At the GGA-PBEsol level, CsTiF₄ in P4/mmm shows a bandwidth W of the frontier d manifold of 1.36 eV, a dominant hopping parameter t for the frontier d bands of 0.168 eV and an energy spread of the frontier d-orbital levels of 0.13 eV.
At the r2SCAN meta-GGA level, FePd₂Pt in P4/mmm shows a V/N of 14 Å³/atom.
According to GGA-PBE, KBiP2Se6 in P21 has a V/N of 29 Å³/atom. Experimentally, KBiP2Se6 (P21) has a volume of 27.13 Å³/atom (diffraction).
At the r2SCAN meta-GGA level, the (210) surface of ZrRh3B in Pm-3m shows a specific surface energy of 2.3 J/m^2.
According to HSE06 hybrid DFT, LuS2 in P21/c has an enthalpy of formation of -1.8 eV atom⁻¹.
At the r2SCAN meta-GGA level, MnFeScTe₃ in P6̄c2 shows a crystallographic density Dx of 6.14 g/cm3, a decomposition energy (negative if stable) of 200 meV atom⁻¹, an E_coh per atom of 3.74 eV atom⁻¹ and an electronic density of states at the Fermi level N(EF) of 0.28 per eV per atom.
At the an independent-particle absorption spectrum (r2SCAN, shifted to HSE06's gap) level, RbKP2O6 in C2 (gap: HSE06, wavelength: 589, thickness: 500) shows a calculated offset of the absorption edge above Eg of 0.59 eV, a polarization-dependent absorption edge shift of 0.66 eV, an optical absorption coefficient α at 589 nm of 0.00 per μm, a theoretical maximum solar cell efficiency for a film 500 nm thick of 0.0 %, a 589 nm refractive index of 1.52 and a birefringence Δn at 589 nm of 0.022.
According to r2SCAN linear response, SrLaCuCoO₅ in P4mm has a spin-wave bandwidth (linear response) of 510 meV, a linear-response Curie–Weiss temperature ΘCW of -948 K and a spin-wave speed c from linear-response exchange parameters of 66.4 km s⁻¹.
According to r2SCAN+U, FeVWO₇ in R3 has an enthalpy of formation of -2.1 eV atom⁻¹.
According to r2SCAN+rVV10, La₅Sb₃ in P6₃/mcm has an enthalpy of formation of -1.2 eV atom⁻¹. Experimentally, La5Sb3 (P63/mcm) has a formation enthalpy of -853.7 kJ/mol (300 K, direct-reaction isoperibol calorimetry).
According to GGA-PBE, Au₂SeO₄ in I4₁/a (spin polarization neglected) has a V/N of 53 Å³/atom.
According to r2SCAN meta-GGA, Ti₂ReO₆ in P4₂/mnm has an enthalpy of formation of -2.7 eV atom⁻¹.
At the r2SCAN meta-GGA level, BaCu₃InS₄ in Ama2 shows a crystallographic density Dx of 4.99 g/cm3, a decomposition energy (negative if stable) of 12 meV atom⁻¹ and an E_coh per atom of 4.01 eV atom⁻¹.
At the r2SCAN meta-GGA level, Na₂BeP in P4/nmm shows a magnetization M of 0.0 μB/atom.
At the vdW-DF-cx level, aluminum oxychloride (AlOCl) in Pmmn shows a calculated band gap of 5.8 eV.
At the r2SCAN+rVV10 level, Cs₃TlF₄ in I4/mmm shows a crystallographic density Dx of 5.64 g/cm3, a decomposition energy (negative if stable) of 29 meV atom⁻¹ and an E_coh per atom of 3.66 eV atom⁻¹.
According to HSE06 hybrid DFT, Li₂RhF₇ in P4₂/m has a calculated min. direct gap of 2.08 eV.
At the HSEsol level, olivine-type Mg₂SiSe₄ (spin polarization neglected) shows a V/N of 23 Å³/atom.
At the GGA-PBE level, Tm₃Pt₄Ge₄ in Immm shows an elastic shear modulus of 64.1 GPa and an elastic modulus (E) of 166 GPa.
At the HSE06 hybrid DFT level, lithium metatitanate (Li₂TiO₃) in Cmc2₁ shows a calculated min. direct gap of 6.02 eV and a crystallographic density Dx of 2.74 g/cm3. Measurements on Li2TiO3 (β, C2/c) find a density of 3.412 g/cm³ (ceramic, biphasic sample, nominal 50 mol% Li2TiO3 in Li4SiO4, XRD Rietveld refinement).
According to r2SCAN meta-GGA, ZnCrF₅ in C2/c has a magnetization M of 0.0 μB/atom.
At the r2SCAN+U level, BaCoO₂ in P3₁21 shows a maximum spin polarization of the current over all directions of 0.0 %, a maximum altermagnetic spin splitting of 0.00 eV and an avg. altermagnetic splitting ΔE_avg of 0.000 eV.
According to r2SCAN meta-GGA, BaAcMnFeO₆ in F4̄3m has a magnetization M of 0.8 μB/atom.
According to r2SCAN meta-GGA, Ca₂Ir₂Si in C2/c has a crystallographic density Dx of 8.11 g/cm3, a decomposition energy (negative if stable) of -70 meV atom⁻¹, an E_coh per atom of 5.42 eV atom⁻¹ and an electronic density of states at the Fermi level N(EF) of 0.23 per eV per atom.